First-principles data

Zn2Co6CSe (space group P4/mmm, tetragonal) by MACE-MPA-0 (machine-learned potential) (remark: without LO-TO splitting) -> highest Γ-point phonon frequency 916 cm⁻¹
SnSeTe, freestanding sheet, in the unit cell of MoSeTe by PBEsol -> density of states within about 0.2 eV of the Fermi energy 0.529 states/eV per atom
cubic Ag2O (space group Pn-3m) by MACE-MPA-0 (machine-learned potential) -> bulk elastic modulus 61 GPa
Bi2In3Ag3 (space group Pm, monoclinic), pressure: 1.5 GPa by r2SCAN -> longest Ag bond length in the first coordination shell 3.426 Å, relative volume variation -3.481 %
BaS2 (space group C2/c) by PBE -> volume per atom 30.0 Å³ per atom [observed: volume 29.04 Å³/atom (diffraction)]
H2SnMoO6 (space group R-3, rhombohedral) by SevenNet-l3i5 (machine-learned potential) -> volume per atom 9.3 Å³ per atom
BaSn2S3 (space group Cmcm) by SCAN (remark: doubtful: it includes the strain energy of another functional's geometry) -> formation enthalpy -0.63 eV per atom
WS3 (tungsten trisulphide) (space group P4/nmm, tetragonal) by PBE+D3(BJ) -> volume per atom 28.4 Å³ per atom
Ba2TiTaO6 (space group P4/mmm), -0.75% biaxial strain in the (001) plane by PBE -> lattice strain perpendicular to the (001) planes 0.514 %
ZnCdMg6O8 (space group P2/m, monoclinic), biaxial ε_∥ = +0.5%, (010) plane by PBEsol -> volume per atom 10.0 Å³ per atom
NiPd (space group R-3m) by LDA -> density of states within about 0.2 eV of the Fermi energy 1.762 states/eV per atom, ⟨v_F⟩ 2.680 10⁵ m/s, degree of spin polarisation around E_F -73.90 %, largest atomic spin magnetic moment 0.785 μ_B
GaAl2InSc4N8 (space group P2/m, monoclinic), uniaxially strained by +1% along [010] by r2SCAN+rVV10 -> computed min. direct gap 1.276 eV
LiNbO3 (LN) (space group C2/c, monoclinic) by PBE0@PBE -> computed E_gap 6.31 eV [observed: LiNbO3 (R3c): optical gap 3.8 eV (single crystal, approximate, absorption edge at 330 nm)]
MoWO6 (space group Cmmm, orthorhombic) by PBE -> formation enthalpy -1.99 eV per atom
MgGeSe2, freestanding sheet by PBEsol -> mean NN distance 2.526 Å, distance between the outermost atomic planes 4.661 Å, lattice constant a 4.055 Å, Mg-site bond length averaged over the 4 nearest neighbours 2.524 Å
HfO2 (hafnia) (space group P42/nmc, tetragonal), +4.5% (001) biaxial strain, out-of-plane dimension fixed by AM05 (remark: doubtful) -> m_h* (harmonic average over directions) 1.355 m_e